Ni3Pt2Mo3Mn2 [P4/mmm] (biaxial ε∥ = -2%, (110) plane) was studied in MACE-MPA-0 (machine-learned potential), where its volume equals 13.6 Å³ per atom. MoKCsOF5 [Imm2] was studied in r²SCAN, where its volume equals 19.3 Å³ per atom. Within LDA, Al5NiAgRh [P3m1] is found to have a density of states within about 0.2 eV of the Fermi level of 0.247 states/eV per atom. Within rVV10, MnZnSi [P4/nmm] (remark: not the ground state) is found to have a magnetic moment of 0.52 μB per atom. Within r²SCAN, Pd6Se [R-3m] ([1-100] axis strained uniaxially by +1%) is found to have a mean transverse strain of -0.482 %. Within PBEsol, Au3W [Pmmn] ([010] axis strained uniaxially by +1.5%) is found to have a density of states within about 0.2 eV of the Fermi level of 1.072 states/eV per atom, an energy relative to the unstrained cell of 1.446 meV/atom and a uniaxial stress, positive in tension of 1.832 GPa. VRu5ZrN7 [R3m] was studied in r²SCAN, where its volume equals 10.3 Å³ per atom. Within HSE06, Ti4IrNiAl6 [Imm2] is found to have a volume of 14.9 Å³ per atom. Within r2SCAN+D3(BJ), AlInZn3Se6 [R3] (biaxial ε∥ = -1.5%, (0001) plane) is found to have an electron effective mass of 0.17 electron masses. Within HSE06, Al3InSTe5 [Cm] is found to have a computed smallest direct gap of 1.527 eV and a hole mass (harmonic mean over directions) of 0.622 m_e. Within r²SCAN, CrTa2CN2 [I4/mmm] is found to have a density of states within about 0.2 eV of the Fermi level of 0.336 states/eV per atom, a spin polarisation near the Fermi level of 11.57 % and a largest spin moment on one atom of 2.684 μB. Within mBEEF, HfAl2BaO6 [R-3] is found to have a volume of 14.2 Å³ per atom. C [I4/mmm] was studied in r2SCAN+D3(BJ), where its volume equals 7.3 Å³ per atom. In the lab, C (Fd-3m) shows a volume of 5.67 Å³/atom (293 K, diffraction). Within PBEsol, CdRb2CsF5 [Immm] (biaxial ε∥ = -2.25%, (100) plane) is found to have a volume of 20.0 Å³ per atom. Zr2N2Te [Immm] ((001) biaxial strain, ε∥ = +3%, ε⊥ = 0) was studied in r²SCAN, where its median energy of the optical transitions equals 4.069 eV, its energy relative to the unstrained cell equals 31.48 meV/atom and its mean in-plane stress, positive in tension equals 8.219 GPa. CdClI [C2/m] was studied in r2SCAN+rVV10, where its electron effective mass equals 0.29 electron masses. NbErPb2O6 [Fm-3m] was studied in PBEsol, where its volume equals 14.3 Å³ per atom. Within HSE06+D3(BJ), C8H6F3NO [P-1] (pressure: 4.5 GPa) is found to have a computed smallest direct gap of 4.137 eV. CsCl-type CoSi ([111] axis strained uniaxially by -0.5%) was studied in r²SCAN, where its volume equals 10.6 Å³ per atom. PbGeSeO6 [P312] was studied in RPA@r2SCAN, where its formation energy equals -1.25 eV per atom. WMoHfN3 [Imm2] was studied in r²SCAN, where its lattice constant a equals 2.901 Å, its lattice constant b equals 3.906 Å, its lattice constant c equals 11.83 Å, its density equals 12.40 g/cm³, its mean distance to the nearest neighbour equals 2.001 Å and its shortest distance from N to its first shell of neighbours equals 1.953 Å. Within TM, InSnSb [Cm] is found to have a computed band gap of 0.00 eV. Within HSE06+BSE, CH4N2O [P21/c] is found to have a binding energy of the lowest direct exciton of 2.003 eV, an energy of the lowest bright exciton of 4.781 eV and a refractive index at 589 nm with excitons of 1.635. Ag3Hf [P4/nmm] was studied in OFR2 (remark: doubtful: it includes the strain energy of another functional's geometry), where its formation energy equals -0.02 eV per atom. GaInRh4La4 [C2/m] was studied in optPBE-vdW, where its formation energy equals -0.77 eV per atom. Tl2PdIr2FeTi2 [P-4m2] was studied in HSE06 (remark: without LO-TO splitting), where its highest zone-center phonon equals 249 cm⁻¹. ordered TaW0.8Mo0.2 [P4/mmm] was studied in EAM (force field), where its volume equals 16.8 Å³ per atom. Within PBEsol, Al7P4Sb3 [R3m] is found to have a volume of 24.0 Å³ per atom. Within PBEsol, La5KS8 [I-4] is found to have an electron effective mass of 0.69 electron masses. Within r²SCAN, Ti6CoAu [I4/mmm] is found to have a density of 7.079 g/cm³, a mean distance to the nearest neighbour of 2.721 Å, a lattice constant a of 4.349 Å, a lattice constant c of 13.47 Å and a mean distance from the Au site to its 8 nearest neighbours of 2.698 Å. Ga3AlP2As2 [Fmm2] (+1% biaxial strain in the (100) plane) was studied in PBEsol+D3, where its energy relative to the unstrained cell equals 2.224 meV/atom and its mean in-plane stress, positive in tension equals 1.654 GPa. Within PBEsol, Pd6FeHf [P4/mmm] (remark: not the ground state) is found to have a formation energy of -0.48 eV per atom.